When epsilon-iron monosilicide is calculated with MS2 (remark: doubtful: it includes the strain energy of another functional's geometry), the E$_{form}$ is -0.34 eV per atom. Experimentally, FeSi (P213) has a formation enthalpy of -78.8 kJ/mol (298.15 K).
When Mo$_{2}$SiGe (P2$_{1}$) is calculated with PET-OMat-S (machine-learned potential), the E$_{form}$ is -0.23 eV per atom.
We ran SevenNet-l3i5 (machine-learned potential) on CoNi2Si6 (I4/mmm) and found that its E$_{form}$ is -0.42 eV per atom.
We ran vdW-DF-cx on ferroelectric lithium niobate (R3c) (remark: doubtful: it includes the strain energy of another functional's geometry) and found that its E$_{form}$ is -2.76 eV per atom. As measured, it has a formation enthalpy of -2.782 eV/atom (rhombohedral, powder, 298 K, oxide melt solution calorimetry with thermochemical cycle).